DFT results

Q: What does r2SCAN give for CsSnH (P21/m)?
A: The atomic volume is 34 A^3/atom.

Experiment gives Sr3GeO (Pnma) a volume of 25.73 Å³/atom (diffraction).
Q: What does PBEsol give for Sr3GeO (Imma)?
A: The atomic volume is 25 A^3/atom.

Task: estimate the r2SCAN result for RhLa₂Se (R-3m, #166).
Answer: atomic volume 28 A^3/atom

Q: What does PET-OMAD-S (machine-learned potential) give for CuAuRb₂Te₂ (C2/m, #12)?
A: The atomic volume is 38 A^3/atom.

Q: What does OFR2 give for Pd₂Nb (Immm, #71) (-2% (100) biaxial strain)?
A: The atomic volume is 15 A^3/atom.

Task: estimate the PET-MAD-S 1.6 (machine-learned potential) result for Zn₄Si (Im-3m, #229).
Answer: atomic volume 18 A^3/atom

Task: estimate the r2SCAN result for V₂TaN₃ (R32, #155).
Answer: atomic volume 9 A^3/atom

Q: What does PBEsol give for ZnAg₃ (Pm-3m, #221)?
A: The atomic volume is 16 A^3/atom.

Q: What does r2SCAN+D3(BJ) give for KLiS (P-6m2)?
A: The atomic volume is 22 A^3/atom.

Q: What does HSE06 give for Al₄NbY (F-43m, #216)?
A: The atomic volume is 18 A^3/atom.

Q: What does HSE06 give for GaCe₃N (Pm-3m, #221) (remark: doubtful)?
A: The atomic volume is 25 A^3/atom.

Task: estimate the SevenNet-l3i5 (machine-learned potential) result for PtNiGd₂Cd₂Ge₄ (C222, #21).
Answer: atomic volume 20 A^3/atom

Q: What does HSE06 give for AlPd₂Nb (P4/mmm, #123) (2 GPa)?
A: The atomic volume is 15 A^3/atom.

Measurements on NiAsS (P213) find a volume of 15.28 Å³/atom (diffraction).
Task: estimate the SevenNet-l3i5 (machine-learned potential) result for NiAsS (Pmn21).
Answer: atomic volume 16 A^3/atom

Task: estimate the PET-OMat-S (machine-learned potential) result for Al₃As₂Sb (I-4m2, #119) (-3% (001) biaxial strain).
Answer: atomic volume 25 A^3/atom

Task: estimate the PET-OMat-S (machine-learned potential) result for Ga₂Al₃NPAs₃ (Cm, #8).
Answer: atomic volume 20 A^3/atom

Q: What does PBEsol give for Hf3Ti3Mo2WCu3 (Imm2)?
A: The atomic volume is 16 A^3/atom.

Task: estimate the r2SCAN+rVV10 result for Au₅Mo (Cmmm, #65) (remark: not the ground state).
Answer: atomic volume 17 A^3/atom

Task: estimate the LDA result for HfWIn4 (F-43m).
Answer: atomic volume 20 A^3/atom

Q: What does TM give for PdV₈ (I4/mmm, #139) (3 GPa)?
A: The atomic volume is 13 A^3/atom.

Task: estimate the HSE06 result for Mg₂SrPAs (P3m1, #156).
Answer: atomic volume 24 A^3/atom

Task: estimate the SCAN+rVV10 result for Ir₂Ni (P-3m1, #164).
Answer: atomic volume 13 A^3/atom

Q: What does rVV10 give for ScLuTe₂BrCl (Pmm2, #25) (+3% (001) biaxial strain)?
A: The atomic volume is 33 A^3/atom.

Q: What does LDA give for VLuSe₄ (I4₁/a, #88)?
A: The atomic volume is 23 A^3/atom.